Computed values

Crystal & Symmetry & Case & Method & Remark & Result & observed \\
\hline
Nb₅Cu₄Si₄ & I4/m, no. 87 & - & r2SCAN & - & volume per atom 14 Å3/atom & volume = 14.38 Å³/atom (diffraction) \\
AgPtO2 & P2/m & - & r2SCAN & - & G-modulus 37 GPa; E-modulus 101 GPa & - \\
SrLa₂O₄ & Fd3̄m, no. 227 & (211)-oriented surface & r2SCAN & may be polar & E_surf 1.0 J m⁻² & - \\
LaCu₂ZnGa & P4/nmm, no. 129 & no spin & r2SCAN & - & ρ_calc 7.32 g/cm³; atomisation energy per atom 3.57 eV per atom; electronic density of states at the Fermi level N(EF) 0.61 per eV per atom & - \\
TiV₃O₉ & C2/m, no. 12 & - & r2SCAN+U & - & G-modulus 53 GPa; E-modulus 140 GPa & - \\
Sc₃RhC₄ & C2/m, no. 12 & - & r2SCAN & - & formation energy from the elements -0.6 eV per atom & - \\
orthorhombic Ni₃(AsO₄)₂ & - & - & r2SCAN+U & - & compression modulus 151 GPa & - \\
RbAg₂Cl₃ & Cmcm, no. 63 & - & GW (G0W0 from HSE06) & - & computed Eg 4.8 eV & - \\
Zr₆ZnSn & P6̄m2, no. 187 & - & r2SCAN & - & magnetic moment per atom 0.0 μB per atom & - \\
FeCo₄Ni₄ & I4/mmm, no. 139 & - & r2SCAN & - & G-modulus 83 GPa; E-modulus 221 GPa & - \\
Mn₂Pd₃Sn & C2/m, no. 12 & - & r2SCAN & - & formation energy from the elements -0.5 eV per atom & - \\
Mg2SnSiN4 & I-42m & (112) surface & r2SCAN+rVV10 & may be polar & E_surf 2.6 J m⁻² & - \\
ordered ScSe₀.₂₅S₀.₇₅ & Cmmm, no. 65 & - & derived from ABINIT (r2SCAN) and from the RPA on formation and cohesion (on r2SCAN's orbitals) & - & RPA–DFT formation energy discrepancy 0.071 eV per atom & - \\
Ta₃Mn₇FeAl & P3m1, no. 156 & (101̄0)-oriented surface & r2SCAN & - & E_surf 2.3 J m⁻² & - \\
Cu₂B₂TeSe₃ & C2, no. 5 & - & HSE06 & - & magnetic moment per atom 0.0 μB per atom & - \\
SrGe(BO₃)₂ & R3̄, no. 148 & - & r2SCAN & - & formation energy from the elements -2.6 eV per atom & - \\